Simulation summary

Compound & Symmetry & System & observed & Theory & Calculated smallest direct gap [eV] \\
\hline
ordered ZnS0.5Se0.5 & P3m1, no. 156 & - & - & HSE06@PBE & 2.554 \\
Ge1 O4 Ti1 & Cmmm, no. 65 & - & - & GW (G₀W₀@PBEsol) & 2.954 \\
SnS2 & I4/m & +0.75% uniaxial strain along [001] & unstrained SnS2 (P-3m1): smallest direct gap 2.88 eV (optical measurement) & PBEsol & 0.214 \\
Al8P7As & Cm & +1% biaxial strain in the (010) plane & - & HSE06@PBE & 1.190 \\